| Formula | Space group | measured | Method | V/N [Å3/atom] |
|---|---|---|---|---|
| LiCuGa2Te4 | I-4 | - | r²SCAN+rVV10 | 28.0 |
| Rb3ScSb2 | Ibam | - | r²SCAN+rVV10 | 42.8 |
| BaZrIr | P4/nmm | - | r²SCAN | 28.4 |
| WO(PO4) | C2/c | WO(PO4) (Pna21): volume = 13.67 Å³/atom (diffraction) | r²SCAN+U | 12.3 |
| thiourea (CH4N2S) | Pnma | volume = 11.27 Å³/atom (diffraction) | r²SCAN+rVV10 | 10.4 |
| KNaMnSi4O10 | P-1 | volume = 13.92 Å³/atom (diffraction) | r²SCAN+U | 13.9 |
| Y4FeCl4 | C2/c | - | r²SCAN+rVV10 | 25.5 |
| BaGeSi | Pmmm | - | r²SCAN | 28.1 |
| CsTlCaBr6 | P312 | - | r²SCAN+rVV10 | 40.4 |
| Ca3CeNp2N6 | C2/m | - | r²SCAN | 15.4 |
| Rb4BaSi3O9 | Ama2 | - | r²SCAN | 17.0 |
| ScMgAgAu | F-43m | - | r²SCAN | 18.5 |
| Zr2FeCu | Fm-3m | - | r²SCAN | 16.9 |
| BaSrZnGe | F-43m | - | r²SCAN | 30.9 |
| Mg2NiRuAs2 | Ibam | - | r²SCAN | 16.2 |
| Sc3Ni2In | P4/mmm | - | r²SCAN | 17.8 |